beta-Y$_{2}$Si$_{2}$O$_{7}$ [C2/m, #12], O 1s core level, reference: IrO2, in space group 136 by r²SCAN => E$_{B}$ referred to the valence-band maximum (VBM) 528.61 eV, BE shift -1.39 eV, ΔBE (initial-state contribution) -3.97 eV, final-state screening contribution to the chemical shift 2.58 eV
Gd2Ge2O7 [P1] by r²SCAN => V/N 13.0 A^3/atom [experiment: volume = 13.02 Å³/atom (diffraction)]
Ba$_{3}$Si$_{6}$O$_{9}$N$_{4}$ [P3, #143], electrons as charge carriers by HSE06 with spin–orbit coupling => absolute Seebeck coefficient S(T = 300 K) at doping level N = 1e+18 cm⁻³ -386 μV/K, absolute Seebeck coefficient S(T = 300 K) at doping level N = 1e+19 cm⁻³ -198 μV/K, absolute Seebeck coefficient S(T = 300 K) at doping level N = 1e+20 cm⁻³ -62 μV/K
BaRhSbO$_{6}$ [P312, #149] by r2SCAN and HSE06 => frequency of the strongest IR mode 419 cm^-1, infrared intensity I$_{IR}$ of the strongest IR-active phonon 2931 km/mol, sum of IR intensities 6715 km/mol, largest ω$_{LO}$ among the polar modes 680 cm^-1
Sc$_{2}$MoO$_{6}$ [P4$_{2}$/mnm, #136] by r²SCAN => V/N 11.7 A^3/atom
CaZrN2 [R-3m] by r²SCAN => first-neighbor distance r(Zr–N) 2.26 Å, first-neighbor distance r(Ca–N) 2.49 Å
MgCdZn$_{2}$Te$_{4}$ [I-42m, #121] by r2SCAN+rVV10 => average on-site harmonic force constant for magnesium 87 N/m, average on-site harmonic force constant for cadmium 82 N/m, average on-site harmonic force constant for zinc 79 N/m, average on-site harmonic force constant for tellurium 111 N/m
BaSrMgSbAs [Cmc2$_{1}$, #36] by r2SCAN+rVV10 and r2SCAN => second-order elastic constant C$_{44}$ 15.3 GPa, second-order elastic constant C$_{55}$ 32.3 GPa, second-order elastic constant C$_{66}$ 25.5 GPa
YbCdPb [P-62m] by r²SCAN => rms Fermi velocity √⟨v_F²⟩ 0.29 ×10⁶ m/s, total DOS at the Fermi level (both spins) 0.38 per eV per atom, transport e-ph coupling strength (λ$_{tr}$) 0.23, phonon energy at which the cumulative transport electron-phonon coupling reaches half its total 6.8 meV, energy below which phonons contribute half of the electrical resistivity at 77 K 5.6 meV
Cu6TaVS8 [P-4m2] by r2SCAN with spin–orbit coupling (remark: The undoped crystal's own electrons and holes change the coefficient by 10 μV/K or more up to 10¹⁸ per cm³ at 900 K, and the second set's often at heavier doping and lower temperature too. Those values hang on the gap, and on giving electrons and holes the same relaxation time. r2SCAN usually makes a gap too narrow. HSE06 gives these bands a gap of 2.14 eV) => intrinsic carrier density at 600 K 1.1e+15 per cm³, intrinsic carrier density at 900 K 1.6e+17 per cm³
Sr$_{2}$BiFeO$_{6}$ [P2$_{1}$/c, #14] by r2SCAN+U and HSE06 => static relative permittivity 23.2
ZrTeO5 [C2/c], at 600 K by r²SCAN => median mean free path (MFP) of heat-conducting phonons 17 nm, median v$_{g}$ of heat-carrying phonons 4.7 km s⁻¹, median lifetime of heat-carrying phonons 3.1 ps
Sc$_{2}$GaN [R-3m, #166] by r²SCAN => plasma energy ħω_p along a 5.0 eV, c-axis plasma frequency 3.6 eV
Sr$_{2}$MnHfO$_{6}$ [I4/m, #87], at 600 K by r2SCAN+U => median mean free path (MFP) of heat-conducting phonons 1.2 nm, median v$_{g}$ of heat-carrying phonons 2.6 km s⁻¹, median lifetime of heat-carrying phonons 0.49 ps
1T-PtS$_{2}$ by r²SCAN => rms deviation of sulfur atoms from their equilibrium positions along one axis at 0 K 4.6 pm, rms deviation of sulfur atoms from their equilibrium positions along one axis at 300 K 8.8 pm, rms deviation of platinum atoms from their equilibrium positions along one axis at 0 K 2.9 pm, rms deviation of platinum atoms from their equilibrium positions along one axis at 300 K 7.9 pm
CaNiPt$_{3}$O$_{8}$ [R-3m, #166] by r2SCAN+U => 1D u$_{rms}$(Ca) at 298 K 0.098 Å, 1D u$_{rms}$(Ni) at 298 K 0.083 Å, 1D u$_{rms}$(Pt) at 298 K 0.072 Å, 1D u$_{rms}$(O) at 298 K 0.086 Å
Eu(ClO$_{4}$)$_{3}$ [P6$_{3}$/m, #176] by PBEsol+U => ε$_{inf}$ 2.74, ionic contribution to the dielectric constant 5.10, refr. index 1.66, birefringence Δn 0.067, reflectance R (hν < E$_{g}$) 0.061, electronic polarizability volume 19.0 Å³ per formula unit
Ag$_{2}$CdGeTeSe$_{3}$ [Cm, #8], valence-band holes by HSE06 with spin–orbit coupling => absolute Seebeck coefficient S(T = 600 K) at doping level N = 1e+18 cm⁻³ 583 μV/K, absolute Seebeck coefficient S(T = 600 K) at doping level N = 1e+19 cm⁻³ 392 μV/K, absolute Seebeck coefficient S(T = 600 K) at doping level N = 1e+20 cm⁻³ 220 μV/K, absolute Seebeck coefficient S(T = 600 K) at doping level N = 1e+21 cm⁻³ 98 μV/K
BaCu2O3 [Cmmm] by r²SCAN => Δa/a (%) per 1% ΔV/V 0.20, percent change in lattice parameter b per 1% change in volume 0.11, percentage lattice strain Δc/c at 1% volume dilatation 0.69
BiGeSbO$_{6}$ [P-31c, #163] by r²SCAN => average on-site harmonic force constant for bismuth 140 N/m, average on-site harmonic force constant for germanium 410 N/m, average on-site harmonic force constant for antimony 605 N/m, average on-site harmonic force constant for oxygen 226 N/m
Cs$_{3}$Nb$_{2}$Cl$_{9}$ [P6$_{3}$/mmc, #194], at 300 K by r2SCAN+rVV10 => κ$_{ph}$ 0.57 W m-1 K-1, isotopically pure lattice thermal conductivity 0.58 W m-1 K-1, κ$_{L}$ at 100 nm grain size 0.49 W m-1 K-1, lattice thermal diffusivity α$_{L}$ 0.42 mm²/s, constant-volume heat capacity 1.35 MJ/(m³ K), anharmonic phonon line width in % of frequency (heat-capacity-weighted average) 4.1
W$_{3}$MoS$_{8}$ [P-6m2, #187] by r²SCAN => slope of the CB edge energy vs. temperature at T = 300 K in a fixed cell -0.19 meV/K, fixed-lattice zero-point renormalisation of the conduction band edge -37 meV, CBM renormalization at 300 K without thermal expansion -73 meV
AuAlTe$_{2}$ [Pccm, #49], valence-band holes by r2SCAN with spin–orbit coupling => absolute Seebeck coefficient S(T = 600 K) at doping level N = 1e+18 cm⁻³ 526 μV/K, absolute Seebeck coefficient S(T = 600 K) at doping level N = 1e+19 cm⁻³ 331 μV/K, absolute Seebeck coefficient S(T = 600 K) at doping level N = 1e+20 cm⁻³ 165 μV/K, absolute Seebeck coefficient S(T = 600 K) at doping level N = 1e+21 cm⁻³ 70 μV/K
TlNi$_{2}$S$_{2}$ [I4/mmm, #139] by r²SCAN => high-frequency edge of the phonon DOS 314 cm^-1, phonon band center 161 cm^-1, Debye temperature from the mean phonon frequency 308 K, widest phononic band gap 61 cm^-1, zero-point vibrational energy (ZPVE) 29.9 meV/atom, specific heat at constant volume at 298 K 0.303 J/(g K) [experiment: Debye temperature = 197 K (ThCr2Si2-type tetragonal, single crystal, calorimetric, specific heat at 1 T)]